Computed values

We ran PBE on 3C-silicon carbide (space group F4̄3m, no. 216) and found that its νH is 0.160, its calculated Vickers hardness (empirical relation) is 28.23 GPa, its longitudinal sound velocity vl (polycrystalline) is 12.06 km/s, its vt (polycrystal) is 7.678 km/s and its Debye temperature derived from elastic moduli is 1148 K. As measured, SiC (F-43m) has a Poisson's ratio of 0.14 (3C (β)), a Vickers hardness of 2500 kgf/mm² (β, pressureless-sintered dense commercial ceramic), a longitudinal speed of sound of 11.2 km/s (cubic) and a Debye temperature of 1200 K (3C). As measured, SiC (phase not stated) has a transverse speed of sound of 7220 m/s (ceramic, sintered plate, average of nine points, ultrasonic pulse-echo).

When ordered Cs₀.₅Rb₀.₅Au (space group Fm3̄m, no. 225) is calculated with PBEsol, the νH is 0.311, the longitudinal sound velocity vl (polycrystalline) is 1.896 km/s, the vt (polycrystal) is 0.993 km/s and the Debye temperature derived from elastic moduli is 104.2 K.

When hafnium carbide (space group Fm3̄m, no. 225) (in the NbC lattice) is calculated with PBE, the νH is 0.226, the longitudinal sound velocity vl (polycrystalline) is 6.824 km/s, the vt (polycrystal) is 4.061 km/s and the Debye temperature derived from elastic moduli is 595.1 K. Experimentally, unstrained HfC (Fm-3m) has a Poisson's ratio of 0.166 (polycrystal, 95% dense, 298 K). Experimentally, unstrained HfC (NaCl type, Fm-3m) has a Debye temperature of 461 K (298 K, diffraction, X-ray Debye-Waller factors).

When VFeSb (space group F4̄3m, no. 216) is calculated with PBEsol, the νH is 0.334, the longitudinal sound velocity vl (polycrystalline) is 5.756 km/s, the vt (polycrystal) is 2.874 km/s and the Debye temperature derived from elastic moduli is 383.8 K.

When Lu2ZnS4 (space group Fd-3m) is calculated with PBEsol, the νH is 0.316, the longitudinal sound velocity vl (polycrystalline) is 4.530 km/s, the vt (polycrystal) is 2.349 km/s and the Debye temperature derived from elastic moduli is 280.4 K.

When zinc-blende GaAs (space group F-43m) is calculated with r2SCAN, the νH is 0.238, the calculated Vickers hardness (empirical relation) is 7.102 GPa, the longitudinal sound velocity vl (polycrystalline) is 5.108 km/s, the vt (polycrystal) is 2.995 km/s and the Debye temperature derived from elastic moduli is 348.1 K. In experiments on it, the Poisson's ratio is 0.24, the Vickers hardness is 7.5 GPa (sphalerite, 50 g load), the longitudinal speed of sound is 5150 m/s, the transverse speed of sound is 3.35 km/s (300 K) and the Debye temperature is 344 K (cubic).

When zincblende gallium antimonide is calculated with LAK, the νH is 0.233, the calculated Vickers hardness (empirical relation) is 4.013 GPa, the longitudinal sound velocity vl (polycrystalline) is 3.837 km/s, the vt (polycrystal) is 2.265 km/s and the Debye temperature derived from elastic moduli is 238.7 K. Measurements on it find a Poisson's ratio of 0.248 (isotropic average of measured elastic constants), a Knoop hardness of 4.48 GPa (sphalerite, varies by 0.27 GPa with indenter orientation), a longitudinal speed of sound of 4.26 km/s (298 K), a transverse speed of sound of 2.52 km/s and a Debye temperature of 265 K (bulk value).

When γ-tin nitride is calculated with LDA, the νH is 0.236, the calculated Vickers hardness (empirical relation) is 17.52 GPa, the longitudinal sound velocity vl (polycrystalline) is 6.616 km/s, the vt (polycrystal) is 3.890 km/s and the Debye temperature derived from elastic moduli is 549.4 K. When it is measured, the nanoindentation hardness is 13 GPa (polycrystal, load 0.003 N, nanoindentation).

When cubic perovskite PbMoO3 (space group Pm-3m) (on the lattice of BaMoO3) is calculated with r2SCAN, the νH is 0.374, the longitudinal sound velocity vl (polycrystalline) is 5.161 km/s, the vt (polycrystal) is 2.318 km/s and the Debye temperature derived from elastic moduli is 329.4 K.

When potassium cadmium trichloride (space group Pm3̄m, no. 221) is calculated with r2SCAN+rVV10, the νH is 0.323, the longitudinal sound velocity vl (polycrystalline) is 4.361 km/s, the vt (polycrystal) is 2.231 km/s and the Debye temperature derived from elastic moduli is 246.5 K.

We ran PBEsol on rocksalt scandium nitride (space group Fm3̄m, no. 225) and found that its νH is 0.189, its longitudinal sound velocity vl (polycrystalline) is 10.02 km/s, its vt (polycrystal) is 6.203 km/s and its Debye temperature derived from elastic moduli is 912.2 K. Measurements on ScN (Fm-3m) find a Debye temperature of 721 K.

When aluminum nitride (space group Fm3̄m, no. 225) is calculated with PBEsol, the νH is 0.166, the longitudinal sound velocity vl (polycrystalline) is 11.80 km/s, the vt (polycrystal) is 7.466 km/s and the Debye temperature derived from elastic moduli is 1206 K. Measurements on AlN (P63mc) find a Poisson's ratio of 0.24 (ceramic, substrate material), a longitudinal speed of sound of 11 km/s and a Debye temperature of 950 K. Measurements on AlN (wurtzite, P63mc) find a transverse speed of sound of 6333 m/s.

When galena (lead sulfide) (relaxed from the rocksalt structure) is calculated with PBE, the νH is 0.262, the longitudinal sound velocity vl (polycrystalline) is 3.619 km/s, the vt (polycrystal) is 2.055 km/s and the Debye temperature derived from elastic moduli is 227.0 K. In experiments on PbS (Fm-3m), the Poisson's ratio is 0.27 (polycrystal, PECS sintered), the longitudinal speed of sound is 3450 m/s (300 K, ultrasonic pulse-echo), the transverse speed of sound is 1910 m/s (NaCl type) and the Debye temperature is 227 K (cubic, single crystal).

When Ba₂ZrPbO₆ (space group Fm3̄m, no. 225) is calculated with PBEsol, the νH is 0.266, the longitudinal sound velocity vl (polycrystalline) is 5.784 km/s, the vt (polycrystal) is 3.268 km/s and the Debye temperature derived from elastic moduli is 438.2 K.

When antiperovskite Cr3GaN (space group Pm-3m) is calculated with LDA, the νH is 0.297, the longitudinal sound velocity vl (polycrystalline) is 7.827 km/s, the vt (polycrystal) is 4.209 km/s and the Debye temperature derived from elastic moduli is 638.5 K.

We ran r2SCAN on MgCa₂TeO₆ (space group Fm3̄m, no. 225) and found that its νH is 0.233, its longitudinal sound velocity vl (polycrystalline) is 7.587 km/s, its vt (polycrystal) is 4.474 km/s and its Debye temperature derived from elastic moduli is 648.4 K.

When La₃InSi (space group Pm3̄m, no. 221) is calculated with PBEsol, the νH is 0.265, the longitudinal sound velocity vl (polycrystalline) is 3.677 km/s, the vt (polycrystal) is 2.079 km/s and the Debye temperature derived from elastic moduli is 209.7 K.

We ran PBE on cubic CsPbBr3 (space group Pm-3m) and found that its νH is 0.312, its longitudinal sound velocity vl (polycrystalline) is 2.570 km/s, its vt (polycrystal) is 1.343 km/s and its Debye temperature derived from elastic moduli is 127.3 K.

We ran PBE on diamond cubic silicon (space group Fd3̄m, no. 227) and found that its νH is 0.214, its calculated Vickers hardness (empirical relation) is 9.450 GPa, its longitudinal sound velocity vl (polycrystalline) is 8.684 km/s, its vt (polycrystal) is 5.239 km/s and its Debye temperature derived from elastic moduli is 630.6 K. As measured, Si (Fd-3m) has a Poisson's ratio of 0.223, a Knoop hardness of 1150 kgf/mm² (diamond, 300 K), a longitudinal speed of sound of 8.95 km/s (298 K, isotropic average from elastic moduli), a transverse speed of sound of 5.4 km/s and a Debye temperature of 645 K (diamond, 300 K).

We ran r2SCAN on spinel Ge₂SiN₄ and found that its νH is 0.192, its calculated Vickers hardness (empirical relation) is 32.20 GPa, its longitudinal sound velocity vl (polycrystalline) is 9.811 km/s, its vt (polycrystal) is 6.056 km/s and its Debye temperature derived from elastic moduli is 943.8 K.

When zinc-blende MgSe (space group F-43m) is calculated with PBEsol, the νH is 0.358, the longitudinal sound velocity vl (polycrystalline) is 4.558 km/s, the vt (polycrystal) is 2.144 km/s and the Debye temperature derived from elastic moduli is 242.0 K.

When cadmium oxide (space group Fm3̄m, no. 225) is calculated with PBEsol (remark: doubtful), the νH is 0.350 and the longitudinal sound velocity vl (polycrystalline) is 5.022 km/s.

When TaGe (space group Fm-3m) (on the lattice of HfGe) is calculated with PBE, the νH is 0.286, the longitudinal sound velocity vl (polycrystalline) is 3.871 km/s, the vt (polycrystal) is 2.118 km/s and the Debye temperature derived from elastic moduli is 258.4 K.

When double perovskite Cs2AgInF6 (space group Fm-3m) is calculated with PBE, the νH is 0.347, the longitudinal sound velocity vl (polycrystalline) is 3.364 km/s, the vt (polycrystal) is 1.628 km/s and the Debye temperature derived from elastic moduli is 202.0 K.